Calculated properties

mBJ gives ordered Sc0.5In0.5N (No. 8) a computed band gap of 2.62 eV.

DFT (PBEsol) gives ZrTiN2O (C2/m) (remark: doubtful) an effective mass of electrons of 0.91 m_0.

r2SCAN meta-GGA predicts that Y6In2O (Fm-3m) (remark: without LO-TO splitting) has a highest phonon wavenumber at q = 0 (without LO–TO splitting) of 332 cm-1.

r2SCAN meta-GGA gives RbCdF2Cl (No. 99) a one-third of the trace of the high-frequency dielectric tensor of 2.393, a long-wavelength refractive index n∞ averaged over polarisation directions of 1.547 and a birefringence n∥ − n⊥ relative to the optic axis of 0.042.

HSE06 hybrid DFT predicts that YRh2Ga2C (No. 69) has a computed band gap of 0.00 eV.

rVV10 gives ordered PbSe0.5S0.5 (No. 99) a mean atomic volume of 29.0 Å^3/atom.

r2SCAN meta-GGA predicts that indium monosulfide (No. 58) has a lattice parameter along the a axis of 4.696 angstrom, a lattice parameter b of 10.67 angstrom, a cell length c of 3.964 angstrom, a density ρ of 4.911 g/cc, an average nearest-neighbor distance of 2.525 angstrom and a shortest center-to-vertex distance in the S coordination polyhedron of 2.525 angstrom. As measured, it has a = 4.443, b = 10.642, c = 3.94 Å (diffraction, on the paper's own axes) and a density of 5.2 g/cm³ (orthorhombic, 298 K).

MACE-MPA-0 (machine-learned potential) gives Rb4Pd2AsP3 (Pm) a polycrystalline shear modulus in the Voigt-Reuss-Hill approximation of 11.19 GPa, an E_Hill of 29.20 GPa, a highest Gamma-point phonon wavenumber of the calculated cell of 423.6 cm-1, an excess enthalpy over a mechanical mixture of Cmcm Rb2PdP2 and Cmcm Rb2PdAs2 of -2.198 meV/atom, a νH of 0.304 and a longitudinal sound speed in the polycrystalline material of 3.175 km s⁻¹.